DFT results

GGA-PBEsol predicts that half-Heusler ErNiSb (F-43m) (-2.25% biaxial strain in the (001) plane, other dimensions held) has a magnetic moment per atom of 0.9 Bohr magnetons per atom.
PET-MAD-S 1.6 (machine-learned potential) predicts that PdHgP4 (Pc) has a heat of formation of -0.1 eV per atom.
GGA-PBEsol predicts that NiTiSi4 (R-3m) (-4.5% uniaxial strain parallel to [1-100]) has a mean atomic volume of 14 Å3/atom.
GGA-PBE gives La2NP (R-3m) (-1% isotropic strain within the (0001) plane) an out-of-plane strain normal to (0001) of 0.771 %.
PET-MAD-S 1.6+D3(BJ) (machine-learned potential) gives Sn3SiSe8 (P-3m1) (-1.5% biaxial strain in the (0001) plane) a strain energy of 5.023 meV/atom and a mean in-plane normal stress in the tension-positive convention of -2.164 GPa.
GGA-PBE gives cubic perovskite lead metastannate (remark: doubtful) a frequency of the lowest Γ-point optical mode (negative values denote imaginary frequencies) of -111.7 cm⁻¹.
In the lab, LiFeTiO4 (spinel, Fd-3m) shows a saturation moment per atom of 0.011 μB (not the sample quenched from 1000 C). r²SCAN gives LiFeTiO4 (Imma) a magnetic moment per atom of 0.0 Bohr magnetons per atom.
vdW-DF-cx predicts that BiCuSCl2 (Cmcm) (remark: doubtful) has an orientationally averaged effective hole mass (harmonic average) of 1.095 m₀.
DFT-LDA predicts that YScGa2N4 (P4/mmm) (remark: doubtful) has a D(E) averaged from about 0.2 eV below to about 0.2 eV above EF of 0.071 states/eV per atom.
GGA-PBE predicts that scheelite-type sodium lanthanum tungstate (I-4) (+2% uniaxial strain parallel to [001]) has an orientationally averaged effective hole mass (harmonic average) of 2.580 m₀, a strain energy of 1.008 meV/atom and a tension-positive uniaxial stress of 1.477 GPa.
r²SCAN gives L12 Pb3Na a bulk modulus B0 of 37 GPa.
PBE+D3(BJ) predicts that ordered Ge0.5Si0.5O2 (Cmmm) (+1.12% shear, axes [001] and [100]) has a frequency of the lowest Γ-point optical mode (negative values denote imaginary frequencies) of 162.1 cm⁻¹.
PET-OMat-S+D3(BJ) (machine-learned potential) gives ordered SnS0.6Se1.4 (Cm) (+0.8% isotropic strain within the (010) plane) a mean atomic volume of 25 Å3/atom.
GFN1-xTB (tight binding) gives 3R-MoSSe (-2% isotropic strain within the (0001) plane) (remark: doubtful: it relaxed to a cell whose proportions differ from the given one's by over 8%) a strain energy of 8.163 meV/atom and a mean in-plane normal stress in the tension-positive convention of -3.641 GPa.
GGA-PBEsol predicts that SnN (Fm-3m) has a mean atomic volume of 14 Å3/atom.
r²SCAN predicts that SnTa3 (Pm-3m) (remark: doubtful) has a mean Fermi speed of 3.065 10⁵ m/s.
GGA-PBEsol predicts that CuTlO (Cmme) has a density of 8.308 g cm⁻³, a nearest-neighbor distance averaged over all atoms of 2.048 Å, a cell length a of 6.849 Å and an avg. NN distance at the Tl site (2 neighbors) of 2.582 Å.
GGA-PBEsol predicts that WTiO4 (P-4m2) has a mean atomic volume of 10 Å3/atom.
GGA-PBE gives Al2WTi (I4/mmm) a basal-plane ρλ of 15.75 10⁻¹⁶ Ω m² and an out-of-plane (c-axis) ρλ product of 8.819 10⁻¹⁶ Ω m².
GGA-PBE gives ζ-Mn2N (Pbcn) (-1.2% uniaxial strain along [001]) a magnetic moment per atom of 1.3 Bohr magnetons per atom.
GGA-PBE gives Ni4CoSi10 (Immm) (+1% uniaxial strain parallel to [001]) a mean atomic volume of 13 Å3/atom.
GGA-PBEsol predicts that Li3LaBi2 (P-3m1) (+2% biaxial strain in the (0001) plane) has an out-of-plane strain normal to (0001) of -1.072 %.
RPBE+U gives a sheet of NiO8Cl2 an E_vac − E_VBM of 8.8 eV.
GGA-PBE predicts that ordered Cs0.5Li1.5S (P-3m1) has a frequency of the lowest Γ-point optical mode (negative values denote imaginary frequencies) of -55.54 cm⁻¹.
GGA-PBEsol gives ordered Hf0.5Ti0.5N (P4/mmm) a D(E) averaged from about 0.2 eV below to about 0.2 eV above EF of 0.392 states/eV per atom, a mean Fermi speed of 7.681 10⁵ m/s, a Hill-averaged shear modulus GH of 183.3 GPa, a Young's modulus E in the Hill approximation of 454.0 GPa, a C11 of 529.0 GPa and a C12 of 226.2 GPa.
GGA-PBE predicts that Al2CS (R3m) (-2.4% isotropic strain within the (0001) plane) has a mean atomic volume of 15 Å3/atom.
r²SCAN predicts that SnHf2SiO8 (I-4m2) (-4.5% isotropic strain within the (110) plane) has a mean atomic volume of 11 Å3/atom.
GGA-PBEsol gives Au3Ni (Pm-3m) (on the lattice of Pt3Ni) (remark: doubtful) a magnetic moment per atom of 0.0 Bohr magnetons per atom.
GGA-PBEsol predicts that HfGeO4 (P-4m2) has a heat of formation of -2.4 eV per atom.
rev-vdW-DF2 predicts that 2H-tungsten ditelluride (P6_3/mmc) (-4.5% (0001) biaxial strain, out-of-plane dimension fixed) has a nearest-neighbor distance averaged over all atoms of 2.718 Å, a shortest center-to-vertex distance in the W coordination polyhedron of 2.718 Å and a longest W bond length in the first coordination shell of 2.718 Å.
Measurements on In2O3 (phase not stated) find a Young's modulus of 160.03 GPa (film, 298 K, crystallised by plasma bombardment at -800 V bias, on glass, 30 nm indentation depth, nanoindentation). SevenNet-0 (machine-learned potential) gives In2O3 (indium oxide) (R-3) a Hill-averaged shear modulus GH of 50.41 GPa, a Young's modulus E in the Hill approximation of 132.2 GPa, a C11 of 234.4 GPa, a C12 of 111.5 GPa, a C13 of 65.55 GPa and a C33 of 144.9 GPa.
Measurements on BaCl2 (Pnma) find a volume of 29.24 Å³/atom (diffraction). GGA-PBEsol predicts that orthorhombic BaCl2 (Pnma) has a mean atomic volume of 28 Å3/atom.